formula & symmetry & case & expt. & method & remark & result \\
\hline
CaSnS3 & R-3c & - & - & DFT-r2SCAN & without LO-TO splitting & highest zone-center phonon 352 cm-1 \\
Zn2GeSiAs4 & I-4 & - & - & PET-OMAD-S+D3(BJ) (machine-learned potential) & - & shear modulus (Hill average) 40.69 GPa; Young's modulus (Hill average) 103.2 GPa; elastic constant C11 110.0 GPa; elastic constant C12 57.18 GPa; elastic constant C13 56.04 GPa; elastic constant C33 108.1 GPa \\
Pt4Pd & R-3m & - & - & PET-OMAD-S (machine-learned potential) & - & bulk modulus 254 GPa \\
Cu2InGaTe4 & I-4 & - & - & DFT-r2SCAN & - & volume 28.8 Å³/atom \\
Y2TiNbGe2 & P-4m2 & - & - & DFT-r2SCAN & - & density 6.093 g/cm³; mean distance to the nearest neighbour 2.829 Å; lattice constant a 4.023 Å; lattice constant c 7.812 Å; mean distance from the Y site to its 5 nearest neighbours 3.008 Å \\
NaKSe & P4/nmm & - & NaKSe (Pnma): volume 28.00 Å³/atom (diffraction) & SCAN & - & volume 30.0 Å³/atom \\
Mo2Ag2Cu & I4mm & under an applied pressure of 12 GPa & - & r2SCAN+SOC & - & density of states within about 0.2 eV of the Fermi level 0.608 states/eV per atom \\
VCu3 & Pm-3m & - & - & rVV10 & - & volume 13.1 Å³/atom \\
Ag2TlPO4 & I-42m & at the lattice parameters of Na2TlPO4 & - & SevenNet-l3i5+D3(BJ) (machine-learned potential) & without LO-TO splitting & highest zone-center phonon 930 cm-1 \\
Mn2FeSi & F-43m & at the lattice parameters of Mn2FeGe & - & rMGGAC & doubtful & magnetic moment 0.42 μB/atom \\
Ba2LaNbO6 & I4/m & +1.6% uniaxial strain along [100], other dimensions held & - & PET-OMAD-S (machine-learned potential) & - & lowest optical phonon at the zone centre (negative if imaginary) -81.19 cm⁻¹ \\
Cu6MgAl & Fm-3m & at the lattice parameters of Pt6MgAl & - & DFT-PBEsol & without LO-TO splitting & highest zone-center phonon 247 cm-1 \\
Cr8AlIn & P-1 & - & - & DFT-r2SCAN & not the ground state; doubtful & density of states within about 0.4 eV of the Fermi level 0.650 states/eV per atom; highest zone-centre vibration of the computed cell 373.5 cm⁻¹; energy of mixing from Cr4Al and Cr4In in the I4/m structure 15.51 meV/atom \\
TaMoVCrC2 & P4mm & - & - & DFT-HSE06 & - & formation energy -0.17 eV/atom \\
Be5Pt & F-43m & +3.38% shear strain between [001] and [110] & - & DFT-PBEsol & without LO-TO splitting & highest zone-center phonon 893 cm-1 \\
InPSSe3 & P1 & - & - & DFT-r2SCAN & without LO-TO splitting & highest zone-center phonon 517 cm-1 \\
Hg2GePbBi4 & I-4 & - & - & DFT-PBEsol & - & density of states within about 0.2 eV of the Fermi level 0.236 states/eV per atom \\
LaIn2AuO6 & P-1 & - & - & DFT-PBEsol & - & formation energy -1.68 eV/atom \\
Ti2Cd & C2/m & - & - & HSEsol & - & calculated band gap 0.00 eV \\
SrMgTl2Cl6 & R-3 & - & - & DFT-PBEsol & - & calculated band gap 4.13 eV \\
full-Heusler MnCo2Sn & - & -3% [110] uniaxial strain & - & SevenNet-l3i5 (machine-learned potential) & without LO-TO splitting & highest zone-center phonon 219 cm-1 \\
TlCuS & P4/nmm & at the lattice parameters of TlCuSe & - & r2SCAN+rVV10 & doubtful & lowest optical phonon at the zone centre (negative if imaginary) 23.14 cm⁻¹ \\
TiPt2S2Se4 & P3m1 & (0001) plane strained biaxially by -0.5% & - & r2SCAN+D3(BJ) & - & lowest optical phonon at the zone centre (negative if imaginary) 26.29 cm⁻¹ \\
chalcopyrite CdGeAs2 & - & - & - & DFT (LDA) & - & highest zone-centre vibration of the computed cell 264.2 cm⁻¹ \\
Mn2FeNi & Pmm2 & - & - & MEAM (force field) & without LO-TO splitting & highest zone-center phonon 250 cm-1 \\
Ru2FePd5 & I4/mmm & - & - & DFT-PBEsol & not the ground state & transverse speed of sound in a polycrystal 2.905 km/s; elastic Debye temperature 401.9 K \\
K3Bi3Te2SSe3 & Cm & - & - & HISS & - & volume 32.0 Å³/atom \\
PMCA Cu2ZnSnS4 & - & (001) plane strained biaxially by -1.2% & unstrained Cu2ZnSnS4 (I-4): volume 20.02 Å³/atom (293 K, diffraction) & HSEsol & - & volume 19.2 Å³/atom \\
wurtzite ZnS & P63mc & at 2 GPa & ZnS (P63mc) at ambient pressure: volume 19.81 Å³/atom (diffraction) & Stillinger-Weber (force field) & - & volume 19.3 Å³/atom \\
Zr4CN & Cmmm & (010) plane strained biaxially by +2% & - & TM & - & density of states within about 0.2 eV of the Fermi level 0.589 states/eV per atom; mean in-plane stress, positive in tension 6.782 GPa \\
VNb2 & I4/mmm & at the lattice parameters of VMo2 & - & DFT-HSE06 & - & lowest optical phonon at the zone centre (negative if imaginary) 186.3 cm⁻¹ \\
Ti3MoWAl & I4/mmm & - & - & DFT-r2SCAN & - & volume 16.0 Å³/atom \\